Calculated properties

When CuCr2Se4 [Fd-3m] (+0.8% uniaxial strain along [001]) is calculated with DFT-PBE, the total magnetic moment per atom is 0.74 μB per atom. Experiment gives unstrained CuCr2Se4 (Fd-3m) a saturation moment per atom of 0.7186 μB (4.2 K, magnetometry).
We ran LDA (VWN) on VSnS2Se2 [P3m1] (+1.6% isotropic strain within the (0001) plane) and found that its total magnetic moment per atom is 0.18 μB per atom.
When FeCo3PtNi3 [Pmm2] is calculated with DFT-PBEsol, the total magnetic moment per atom is 1.25 μB per atom.
We ran DFT-PBEsol on Fe3Co2Ni [Cmmm] and found that its total magnetic moment per atom is 2.01 μB per atom.